celestine (SrSO4): calculated and measured properties

Static dielectric constant: calculated: r²SCAN0 15.8; r2SCAN 15.5; r²SCAN+rVV10 15.1 | measured: 11.5 (celestite, at 1 MHz); 8.3 (celestine, single crystal, principal axis 3); 11.3 (at 75 cm wavelength (400 MHz))
Formation energy: calculated: RPA, on the r²SCAN structure -2.42 eV/atom; PBE -2.199 eV/atom; r²SCANh -2.44 eV/atom; PBE+D3 -2.301 eV/atom; r2SCAN -2.422 eV/atom; optB86b-vdW -2.362 eV/atom; HSE06 -2.31 eV/atom; vdW-DF3-opt2 -2.376 eV/atom; BEEF-vdW -2.23 eV/atom; LDA -2.593 eV/atom; r²SCAN+D4 -2.466 eV/atom; PBEsol -2.325 eV/atom; vdW-DF2 -2.29 eV/atom; PBE0 -2.322 eV/atom | measured: -1444.7 kJ/mol, or -2.4956 eV/atom (formation enthalpy, 298 K)
Highest zone-center phonon (calculated without LO-TO splitting): calculated: HSE06 1271 cm⁻¹; r2SCAN 1244 cm⁻¹; r²SCAN+rVV10 1245 cm⁻¹ | measured: 1190 cm⁻¹ (295 K, Raman spectroscopy)
Volume: calculated: RPBE 14.25 Å³/atom; the learned potential PET-MAD, at its own relaxed structure and not DFT's 12.55 Å³/atom; r²SCAN+rVV10 12.59 Å³/atom; vdW-DF3-opt2 12.75 Å³/atom; PET-OMATPES (a learned potential that was trained on r²SCAN), at its own relaxed structure and not DFT's 12.76 Å³/atom; PBEsol 12.71 Å³/atom; r2SCAN 12.84 Å³/atom; PBE0 13.02 Å³/atom; LDA 12.07 Å³/atom; PBE 13.42 Å³/atom; HSE06 13.05 Å³/atom; r²SCAN+D4 12.68 Å³/atom; B3LYP 13.42 Å³/atom; PBE+D3 12.97 Å³/atom | measured: 12.83 Å³/atom (diffraction)
Bulk modulus: calculated: r²SCAN+D3 70.6 GPa; r²SCAN+rVV10 72 GPa; SCAN 74.5 GPa | measured: 82.5 GPa (celestite, isotropic polycrystalline average)
Density: calculated: r2SCAN 3.96 g/cm³; HSE06 3.9 g/cm³; r²SCAN+rVV10 4.04 g/cm³ | measured: 3.96 g/cm³ (α, rhombic, 293 K); 3.971 g/cm³ (celestine, 299 K); 4 g/cm³ (celestine)
Shear modulus: calculated: r²SCAN+rVV10 25 GPa; r²SCAN+D3 21.6 GPa; SCAN 29 GPa | measured: 21.4 GPa (celestite); 21.5 GPa (celestite, single crystal, 298 K, isotropic aggregate value)
Poisson's ratio: calculated: SCAN 0.328; r²SCAN+rVV10 0.343; r²SCAN+D3 0.361 | measured: 0.38 (celestite, isotropic polycrystal average)